Simulation summary

CuInO in #13 (uniaxial strain ∥ [100]: +1.5%) was studied in vdW-DF-cx, where its density of states within about 0.4 eV of the Fermi level equals 0.239 states/eV per atom. Li2MnCl4 in Fmmm (+3% biaxial strain in the (001) plane) was studied in GGA-PBE (remark: doubtful), where its mean electron mass equals 8.75 electron masses. Ta₂CuHgO₆ in #155 was studied in GGA-PBEsol, where its density equals 10.12 g/cm³, its mean distance to the nearest neighbour equals 2.054 Å, its lattice constant a equals 5.368 Å, its lattice constant c equals 14.24 Å and its mean distance from the Hg site to its 3 nearest neighbours equals 2.501 Å. Within GGA-PBEsol, 33R-SiC in R3m (+0.8% uniaxial strain along [0001]) is found to have a lattice constant a of 3.077 Å, a lattice constant c of 83.75 Å, a density of 3.200 g/cm³, a mean distance to the nearest neighbour of 1.887 Å, a shortest distance from C to its first shell of neighbours of 1.886 Å and a longest distance from C to its first shell of neighbours of 1.905 Å. As measured, unstrained SiC (2H wurtzite, P63mc) has a density of 3.2 g/cm³ (single crystal, X-ray density, X-ray diffraction). As measured, unstrained SiC (33R, R3m) has a = 3.08, c = 83.1 Å. tetragonal rutile tin(IV) oxide (+1.6% axial strain along [001] at fixed cross-section) was studied in GGA-PBEsol (remark: doubtful), where its calculated smallest direct gap equals 0.787 eV. In the lab, unstrained SnO2 (P42/mnm) shows a band gap of 3.6 eV (300 K, optical). Chevrel-phase SnMo₆S₈ was studied in GGA-PBE (remark: doubtful), where its density of states within about 0.4 eV of the Fermi level equals 0.495 states/eV per atom. Within PET-OMat-S (machine-learned potential), half-Heusler yttrium platinum antimonide ((001) plane strained biaxially by -2%) is found to have an energy relative to the unstrained cell of 10.72 meV/atom and a mean in-plane stress, positive in tension of -3.661 GPa. CrTaCN in #25 (at 4 gigapascals) was studied in revPBE (remark: doubtful), where its volume equals 9.7 Å³ per atom. AlInPAs in #160 was studied in GFN1-xTB (tight binding), where its volume equals 23.6 Å³ per atom. Within GGA-PBEsol, YGdO3 in P3m1 is found to have a volume of 13.6 Å³ per atom. body-centered cubic vanadium metal (at 6 gigapascals) was studied in GGA-PBEsol, where its density of states within about 0.2 eV of the Fermi level equals 1.655 states/eV per atom, its mean Fermi velocity equals 4.224 10⁵ m/s and its melting point equals 2402 K. As measured, V (Im-3m) at ambient pressure has a melting point of 1900 °C (high purity). anatase TiO2 in I41/amd (+1% biaxial strain in the (001) plane) was studied in GFN1-xTB (tight binding), where its lowest optical phonon at the zone centre (negative if imaginary) equals -33.71 cm⁻¹. AlGaSeS in #156 ((0001) plane strained biaxially by -1.2%) was studied in GW (G₀W₀@PBE), where its calculated smallest direct gap equals 3.075 eV. Within rev-vdW-DF2, OsHf in #221 ((111) biaxial strain, ε_∥ = +2%, ε_⊥ = 0) is found to have a density of states within about 0.2 eV of the Fermi level of 0.136 states/eV per atom, an energy relative to the unstrained cell of 21.91 meV/atom and a mean in-plane stress, positive in tension of 9.902 GPa. Within GGA-PBEsol, LiNiO₂ (lithium nickel dioxide) in #123 ((110) plane strained biaxially by +0.75%) is found to have a volume of 7.8 Å³ per atom. 1T-tantalum(IV) selenide ((0001) plane strained biaxially by -3%) was studied in DFT-LDA (remark: without LO-TO splitting), where its top optical phonon equals 280 cm⁻¹.